Calculated properties

PBEsol gives tetragonal CoPd5Pt2 (space group I4/mmm, #139) (spins antiparallel between neighbouring (110) planes) a volume of 14.2 Å³ per atom.
PBEsol predicts that SnPb3 (space group Pmmn) has a volume of 39.6 Å³ per atom.
HISS gives CrMoPt6 (space group P-6m2) (remark: doubtful: the cells may be in different spin or electronic states, so their differences needn't come from the stated change) a volume of 15.0 Å³ per atom.
r2SCAN+D3(BJ) predicts that trigonal S2Se4Ti2W (space group P3m1, #156) (-2% (0001) biaxial strain) has a volume of 20.5 Å³ per atom.
In the lab, HNaO (P21/m) shows a volume of 10.98 Å³/atom (diffraction). HSE06 predicts that monoclinic HNaO (space group P21/m, #11) has a volume of 11.0 Å³ per atom.
revTPSS predicts that trigonal Hg2PbTe3 (space group P-3m1, #164) has a volume of 29.7 Å³ per atom.
PET-OMAD-S (machine-learned potential) gives monoclinic Al5Cu4Rh (space group C2/m, #12) (+4.5% (010) biaxial strain) a volume of 14.6 Å³ per atom.
r²SCAN gives La2S2Te (space group I4/mmm) a volume of 30.6 Å³ per atom.